Within PET-OMat-S+D3(BJ) (machine-learned potential), Ga2SbAs in P3m1 (P3m1 order with 12% unlike pairs) is found to have an energy difference ΔE with respect to the P3m1 arrangement having 25% dissimilar-atom pairs of -0.966 meV atom⁻¹.
ZnSiN$_{2}$ in No. 160 (P = 5 GPa) was studied in r2SCAN, where its volume equals 10 Å^3/atom.
LaScAl2O6 in P-3m1 was studied in SevenNet-0 (machine-learned potential), where its volume equals 12 Å^3/atom.
PbCdSeTe in R3m (at 4 GPa) was studied in PBE, where its calculated VBM–CBM gap equals 0.0 eV.
Within PBEsol, HfZrNbN$_{3}$ in No. 44 (ε_[100] = +2%, uniaxial) is found to have a DOS within ~0.2 eV of E$_{F}$ of 0.315 states/eV per atom, an E(ε) − E(0) of 5.024 meV atom⁻¹ and a longitudinal stress in uniaxial tension (+) or compression (−) of 7.437 GPa.
Sr2NI in R-3m was studied in PBEsol, where its volume equals 26 Å^3/atom. Experimentally, it has a volume of 26.69 Å³/atom (150 K, diffraction).
Within rSCAN, CaAl$_{2}$ZrO$_{6}$ in No. 123 is found to have a calculated smallest direct gap of 2.785 eV.
SnSi$_{3}$C$_{2}$Ge$_{2}$ in No. 8 (+2% uniaxial deformation along [001], cell otherwise fixed) was studied in GFN1-xTB (tight binding), where its DOS within ~0.2 eV of E$_{F}$ equals 0.073 states/eV per atom, its E(ε) − E(0) equals 3.972 meV atom⁻¹ and its longitudinal stress in uniaxial tension (+) or compression (−) equals 3.657 GPa.
β-FeB in No. 62 was studied in PBE, where its length of lattice vector a equals 5.412 Å, its cell parameter along the b axis equals 2.945 Å, its unit-cell parameter c equals 3.995 Å, its calculated density equals 6.952 g/cc, its average distance from each atom to its closest neighbor equals 1.965 Å and its shortest B nearest-neighbour distance equals 1.792 Å. Experimentally, it has a = 5.51, b = 2.95, c = 4.06 Å (powder, room-temperature XRD, on the paper's own axes) and a density of 6.75 g/cm³.
Within PBE, InGaAl3As5 in R3m (-0.75% biaxial strain in the (0001) plane) is found to have a volume of 24 Å^3/atom.
K5AuCS in R3m was studied in PBE, where its length of lattice vector a equals 5.351 Å, its calculated density equals 2.317 g/cc and its average distance from each atom to its closest neighbor equals 2.781 Å.
Within PBE, Ni$_{3}$Cu$_{3}$Sn$_{2}$ in No. 166 is found to have a volume of 14 Å^3/atom.
Ge$_{2}$STe in No. 8 was studied in PBE, where its calculated VBM–CBM gap equals 0.4 eV.
KNO$_{2}$ in No. 8 was studied in PBE, where its orientationally averaged electronic relative permittivity ε$_{r}$,∞ equals 2.084 and its direction-averaged n(0) equals 1.444. As measured, KNO2 (R-3m) has a refractive index of 1.466 (at 589 nm, in the basal plane).
Sn$_{2}$S$_{3}$Se in No. 156 ((0001)-plane biaxial strain: -0.75%) was studied in PET-OMAD-S+D3(BJ) (machine-learned potential), where its E(ε) − E(0) equals 1.190 meV atom⁻¹ and its half-trace of the in-plane stress tensor (compression negative) equals -1.167 GPa.
RuCoNiSi$_{6}$ in No. 107 (P = 6 GPa) was studied in rVV10, where its DOS within ~0.2 eV of E$_{F}$ equals 0.361 states/eV per atom.
SnGeSi in C2/m (+1% biaxial strain in the (001) plane) was studied in PBEsol, where its length of lattice vector a equals 13.93 Å, its cell parameter along the b axis equals 4.159 Å, its unit-cell parameter c equals 5.859 Å, its calculated density equals 4.747 g/cc, its average distance from each atom to its closest neighbor equals 2.474 Å and its shortest Si nearest-neighbour distance equals 2.361 Å.
Within PBEsol, TaNbO5 in Pm (+2% uniaxial strain along [001]) (remark: doubtful) is found to have a conduction-band effective mass of 0.66 m0.
Fe$_{2}$CoPd in No. 47 ((010)-plane biaxial strain: -1%) was studied in PBEsol, where its length of lattice vector a equals 2.686 Å, its cell parameter along the b axis equals 5.751 Å, its unit-cell parameter c equals 9.402 Å, its calculated density equals 9.502 g/cc, its average distance from each atom to its closest neighbor equals 2.442 Å and its shortest Co nearest-neighbour distance equals 2.444 Å.
Within PBE, ScVSi$_{2}$ in No. 31 ((001)-plane biaxial strain: -1%) is found to have a maximum distance from Si to its first-shell neighbors of 2.968 Å and a (001) out-of-plane strain of 0.612 %.
Within PBEsol, Ge$_{2}$N$_{2}$O in No. 36 ((001)-plane biaxial strain: -0.5%) is found to have a calculated VBM–CBM gap of 2.8 eV.
GaAl$_{3}$Sb$_{4}$ in No. 115 was studied in LDA, where its length of lattice vector a equals 4.328 Å, its unit-cell parameter c equals 12.20 Å, its calculated density equals 4.635 g/cc and its average distance from each atom to its closest neighbor equals 2.645 Å.
Within PBE, SnGeSiO$_{6}$ in No. 3 is found to have a ΔE$_{f}$ of -1.8 eV per atom.
Within r2SCAN, In$_{2}$Ga$_{2}$Bi$_{3}$F$_{3}$ in No. 146 (remark: doubtful: it includes the strain energy of another functional's geometry) is found to have a ΔE$_{f}$ of -0.9 eV per atom.
Hf$_{2}$Zr$_{3}$O$_{10}$ in No. 166 (P = 6 GPa) was studied in PET-MAD-S 1.6+D3(BJ) (machine-learned potential), where its volume equals 11 Å^3/atom.
Within PBEsol, ZnSO$_{4}$ in No. 82 is found to have a volume of 15 Å^3/atom. Experiment gives ZnSO4 (Pnma) a volume of 11.55 Å³/atom (diffraction).
Within PBEsol, RuCo3Si4 in R3 (+0.5% uniaxial strain along [1-100]) is found to have a magnetic moment per atom of 0.1 μ_B/atom.
GeCP$_{2}$H$_{5}$I$_{3}$ in No. 38 was studied in r2SCAN, where its volume equals 26 Å^3/atom.
cubic GeTe was studied in HSE06, where its calculated VBM–CBM gap equals 0.5 eV. Measurements on GeTe (distorted rock salt, R3m) find a band gap of 0.6 eV.
CuAlTi$_{2}$O$_{6}$ in No. 146 (ε_[1-100] = -2%, uniaxial) was studied in HSE06, where its calculated VBM–CBM gap equals 2.1 eV.
polar orthorhombic ZrO$_{2}$ was studied in PBEsol0, where its calculated smallest direct gap equals 6.382 eV. As measured, ZrO2 (monoclinic, P21/c) has a smallest direct gap of 5.3 eV (electron energy loss spectroscopy).
Within rev-vdW-DF2, CuPb$_{3}$O$_{4}$ in No. 42 is found to have a calculated density of 8.103 g/cc, an average distance from each atom to its closest neighbor of 2.099 Å, a length of lattice vector a of 7.924 Å, a cell parameter along the b axis of 7.933 Å, a unit-cell parameter c of 9.769 Å and a mean distance d$_{avg}$ of the 4 nearest atoms from the Pb site of 2.347 Å.